Computed values

| crystal | symmetry | system | functional | remark | result | measured |
|---|---|---|---|---|---|---|
| YbSnWO6 | P4mm | at 3 GPa | r2SCAN meta-GGA | - | density of states within about 0.2 eV of the Fermi energy 0.660 states/eV per atom | - |
| Co2ZrSi2 | I4/mmm | +3% strain along the [001] axis, no transverse cell relaxation | DFT (PBEsol) | - | density of states within about 0.2 eV of the Fermi energy 0.499 states/eV per atom; strain energy per atom 11.96 meV/atom; uniaxial stress (tension positive) 9.715 GPa | - |
| Sr2TiTaO6 | P4/mmm | -3% uniaxial strain along [100] | PBE+rVV10L | - | density of states within about 0.2 eV of the Fermi energy 0.216 states/eV per atom | - |
| HfSnSe4 | - | free-standing 2D crystal | optB86b-vdW | - | density of states within about 0.2 eV of the Fermi energy 0.205 states/eV per atom | - |
| Si4C3Ge | P3m1 | - | DFT-LDA | - | density of states within about 0.2 eV of the Fermi energy 0.220 states/eV per atom | - |
| Sn | Pm-3m | - | revPBE+SOC | - | density of states within about 0.2 eV of the Fermi energy 0.557 states/eV per atom; Fermi-surface average of vF 13.07 10⁵ m/s | - |
| KTiSSe | Pmm2 | - | DFT-LDA | - | density of states within about 0.2 eV of the Fermi energy 0.787 states/eV per atom; Fermi-surface average of vF 1.356 10⁵ m/s; spin polarisation near the Fermi level 56.24 %; maximum spin magnetic moment on a single atom 0.713 μ_B | - |
| NiCuSn8 | C222 | - | r2SCAN meta-GGA | - | density of states within about 0.2 eV of the Fermi energy 0.364 states/eV per atom | - |
| HfZrAs3Se | P4mm | biaxially strained by +2% in the (110) plane | DFT-LDA | - | density of states within about 0.2 eV of the Fermi energy 0.199 states/eV per atom; strain energy per atom 12.48 meV/atom; mean in-plane stress σ∥ (positive = tensile) 5.133 GPa | - |
| Ni3Cu3Sn2 | R-3m | at 20 GPa | r2SCAN meta-GGA | - | density of states within about 0.2 eV of the Fermi energy 0.363 states/eV per atom | - |
| BiSb3Te6 | Cm | - | PBE+D3(BJ) | doubtful | density of states within about 0.2 eV of the Fermi energy 0.049 states/eV per atom | - |
| Ge2Ga2S5 | P-3m1 | - | SCAN | - | density of states within about 0.2 eV of the Fermi energy 0.081 states/eV per atom | - |
| TiS2 | P-3m1 | +0.5% biaxial strain in the (0001) plane | GFN1-xTB (tight binding) | doubtful: it relaxed to a cell whose proportions differ from the given one's by over 8% | density of states within about 0.2 eV of the Fermi energy 0.379 states/eV per atom; Fermi-surface average of vF 0.994 10⁵ m/s; strain energy per atom 0.429 meV/atom; mean in-plane stress σ∥ (positive = tensile) 0.618 GPa | - |
| Ta2Nb3CN4 | P3m1 | - | r2SCAN meta-GGA | - | density of states within about 0.2 eV of the Fermi energy 0.279 states/eV per atom | - |
| Ca6BiSiN2 | Fm-3m | - | r2SCAN meta-GGA | - | density of states within about 0.2 eV of the Fermi energy 0.489 states/eV per atom; Voigt–Reuss–Hill shear modulus 47.06 GPa; polycrystalline Young's modulus (Hill) 112.3 GPa; elastic stiffness c11 122.1 GPa; elastic stiffness c12 30.37 GPa; elastic stiffness c44 47.88 GPa | - |
| WCu | R-3m | - | DFT (PBEsol) | - | density of states within about 0.2 eV of the Fermi energy 0.619 states/eV per atom; Fermi-surface average of vF 5.725 10⁵ m/s | - |
| beta-cobalt monoaluminide | - | - | DFT-LDA | - | density of states within about 0.2 eV of the Fermi energy 0.392 states/eV per atom; Drude plasma energy ħω_p averaged over directions 4.201 eV; mean ρ0 × λ over crystal directions 16.14 10⁻¹⁶ Ω m² | - |
| Ni2GeSi | Pmn21 | -3.6% uniaxial strain along [100], other dimensions held | DFT (PBE) | - | density of states within about 0.2 eV of the Fermi energy 0.318 states/eV per atom; strain energy per atom 10.95 meV/atom; uniaxial stress (tension positive) -7.003 GPa | - |
| Ge2SSe3 | P3m1 | - | DFT-LDA | - | density of states within about 0.2 eV of the Fermi energy 0.244 states/eV per atom; Voigt–Reuss–Hill shear modulus 20.54 GPa; polycrystalline Young's modulus (Hill) 52.89 GPa; elastic stiffness c11 128.7 GPa; elastic stiffness c12 49.82 GPa; elastic stiffness c13 21.82 GPa | - |
| PbPt3S4 | Pmmm | - | MS2 | - | density of states within about 0.2 eV of the Fermi energy 0.413 states/eV per atom | - |
| Au2PtSnO4 | P-3m1 | - | WC | - | density of states within about 0.2 eV of the Fermi energy 0.344 states/eV per atom | - |
| wüstite (iron monoxide) | - | biaxially strained by -1% in the (001) plane | PW91 | - | density of states within about 0.2 eV of the Fermi energy 0.610 states/eV per atom; Fermi-surface average of vF 3.273 10⁵ m/s; spin polarisation near the Fermi level -99.52 %; maximum spin magnetic moment on a single atom 3.637 μ_B | FeO (Fm-3m): ordered moment = 4.03 μB (for Fe, for the composition Fe₀.₉₉O, at 8 K, by neutron diffraction, on a powder) |
| CoAgAl | I4mm | +1.6% uniaxial strain along [001] | DFT (PBE) | doubtful | density of states within about 0.2 eV of the Fermi energy 0.500 states/eV per atom | - |
| Mn3GeC | Pm-3m | - | revTPSS | - | density of states within about 0.2 eV of the Fermi energy 0.679 states/eV per atom; spin polarisation near the Fermi level -34.08 %; maximum spin magnetic moment on a single atom 1.013 μ_B | - |
| MoVS4 | P-6m2 | - | DFT-LDA | - | density of states within about 0.2 eV of the Fermi energy 0.511 states/eV per atom; maximum spin magnetic moment on a single atom 0.001 μ_B | - |
| Ni2SSe | P3m1 | - | WC | - | density of states within about 0.2 eV of the Fermi energy 0.835 states/eV per atom; Fermi-surface average of vF 4.041 10⁵ m/s | - |
| 2H-NbSe2 | P63/mmc | - | rev-vdW-DF2 | - | density of states within about 0.2 eV of the Fermi energy 0.972 states/eV per atom | - |
| SiGe | P6_3/mmc | - | r2SCAN meta-GGA | doubtful | density of states within about 0.2 eV of the Fermi energy 0.314 states/eV per atom | - |
| BC8 germanium | - | - | revPBE | - | density of states within about 0.2 eV of the Fermi energy 0.195 states/eV per atom | - |
| TaRuCo2 | P4/mmm | shear strain of +5.4% between the [110] and [001] directions | DFT (PBEsol) | - | density of states within about 0.2 eV of the Fermi energy 1.085 states/eV per atom; Fermi-surface average of vF 3.092 10⁵ m/s | - |
| Sc2ZrAs2Se2 | Pmmm | +2% biaxial strain in the (001) plane | r2SCAN meta-GGA | - | density of states within about 0.2 eV of the Fermi energy 0.351 states/eV per atom | - |
| Sn7Si3 | Imm2 | biaxially strained by +2% in the (001) plane | r2SCAN+SOC | - | density of states within about 0.2 eV of the Fermi energy 0.487 states/eV per atom | - |